Formula  Symmetry  Case  expt.  Method  Remark  Result
ordered TlCl₀.₅I₀.₅  -  2D slab, biaxial in-plane strain ε = +1.5%  -  HSE06@PBE  doubtful  ionization potential 5.65 eV
tetragonal CoNi₄Si₁₀  #87  +2% biaxial strain parallel to (001), zero out-of-plane strain  -  MACE-MPA-0 (machine-learned potential)  -  ΔE vs. the undeformed cell 11.33 meV/atom; ⟨σ∥⟩ (tension positive) 6.385 GPa
NbMoS2Se2  P3m1  -1.6% biaxial strain in the (0001) plane  -  PBE+D3(BJ)  -  mean density of states in a window of roughly ±0.2 eV centred on EF 0.457 states/eV per atom; ΔE vs. the undeformed cell 7.560 meV/atom; ⟨σ∥⟩ (tension positive) -3.814 GPa
KBiS2  R-3m  P2/m order with 50% unlike pairs  KBiS2 (R-3m): a = 4.13, c = 22.095 Å (293 K, synchrotron powder diffraction)  GGA-PBEsol  -  unit-cell edge length a 4.363 Å; length of lattice vector c 20.26 Å; crystal density 4.878 g/cm^3; mean nearest-neighbour distance 2.916 Å
rhombohedral Al₂BiO₆Sc  #146  -  -  GGA-PBEsol  doubtful: it includes the strain energy of another functional's geometry  formation energy per atom -2.74 eV atom⁻¹
hexagonal CSi₃Ti₅  #193  -  -  GGA-PBEsol  -  volume per atom 13.5 Å³ per atom
cubic CFe₃Sn  #221  -  -  optB86b-vdW  -  formation energy per atom -0.05 eV atom⁻¹
trigonal FeNiPt  #156  -  -  GGA-PBEsol  -  ħω_p,c 5.167 eV; ρ0λ averaged over transport directions 6.733 10⁻¹⁶ Ω m²; resistivity–mean free path product in the basal plane 5.605 10⁻¹⁶ Ω m²; product of resistivity and electron mean free path along the c direction 11.27 10⁻¹⁶ Ω m²
monoclinic Li₂P₃  #12  under 1.5 GPa  -  PET-OMat-S+D3(BJ) (machine-learned potential)  -  volume per atom 17.4 Å³ per atom
rhombohedral BiCl₁₂Cs₄Ta  #166  biaxial ε∥ = -1%, (0001) plane  -  PBE0@PBE  -  calculated min. direct gap 3.049 eV
tetragonal CuRuTiW  #99  using the TiWAgCu cell parameters  -  GGA-PBEsol  -  mean nearest-neighbour distance 2.637 Å; mean distance between the ruthenium site and the 14 closest atoms 2.857 Å
hexagonal BN  #187  under 4 GPa  BN (F-43m) at ambient pressure: volume = 5.91 Å³/atom (diffraction)  GFN1-xTB (tight binding)  -  volume per atom 8.0 Å³ per atom
orthorhombic HfMoO₈TiW  #47  biaxial ε∥ = +1%, (100) plane  -  PET-OMat-S (machine-learned potential)  doubtful: it relaxed to a cell whose proportions differ from the given one's by over 8%  volume per atom 12.1 Å³ per atom
pyrochlore La2Ti2O7  Fd-3m  +2% biaxial strain in the (001) plane  -  r²SCAN  without LO-TO splitting  top zone-centre optical mode 711 cm-1
half-Heusler MnPtSb  -  -  saturation moment per atom = 1.38 μB (C1b, 0 K, slowly cooled from 850 C, ordered)  vdW-DF-cx  -  magnetic moment 1.34 μB/atom
cubic Ca₂GaO₆Os  #225  -  -  MACE-MPA-0 (machine-learned potential)  not the ground state  longitudinal wave speed cL in a polycrystal 6.371 km/s; S-wave velocity of the polycrystalline material 3.183 km/s; elastic-constant Debye temperature TD 465.0 K